Simulation summary

HSEsol gives MoTlOF₂ (P4/mmm) (P4/mmm ordering) a largest local spin magnetic moment μ_spin of 0.005 μB.
DFT-PBEsol gives C₄H₂₄Cl₂N₈NiO₈Te₄ (P1̄) a largest local spin magnetic moment μ_spin of 0.754 μB.
DFT (r2SCAN) gives gadolinium niobate (GdNbO₄) (C2/c) (+3% (001) biaxial strain, out-of-plane dimension fixed) a largest local spin magnetic moment μ_spin of 6.950 μB, a strain energy Es of 18.39 meV/atom and a mean in-plane normal stress in the tension-positive convention of 7.114 GPa.
Experiment gives unstrained CuMnO2 (triclinic low-temperature crednerite (C-1 setting), P-1) an ordered moment of 3.03 μB (for Mn, 4 K, neutron powder diffraction). DFT (r2SCAN) predicts that CuMnO₂ (P1̄) (uniaxial strain ε = +0.5% along [100]) has a largest local spin magnetic moment μ_spin of 3.704 μB, a strain energy Es of 0.134 meV/atom and a uniaxial stress σ (positive in tension) of 1.054 GPa.
hybrid DFT (HSE06) gives Pr₂SeH₄ (R3̄m) a largest local spin magnetic moment μ_spin of 1.897 μB.
DFT (r2SCAN) predicts that Ni₂CoAgIn₂ (Amm2) (keeping the Ni₂AuAgIn₂ lattice) has a largest local spin magnetic moment μ_spin of 2.224 μB.
As measured, Ba2NiMoO6 (Fm-3m) has an ordered moment of 2.04 μB (for Ni, neutron powder diffraction). PBEsol+U+SOC gives double perovskite Ba₂NiMoO₆ a largest local spin magnetic moment μ_spin of 1.806 μB and a max. abs. orbital moment on a single atom of 0.201 μB.
Measurements on FeWO4 (P2/c) find an ordered moment of 4.75 μB (for Fe, at 30 K, by neutron diffraction, on a powder). hybrid DFT (HSE06) predicts that ferberite (FeWO4) (P2/c) (+1.5% biaxial strain in the (001) plane) has a largest local spin magnetic moment μ_spin of 3.682 μB.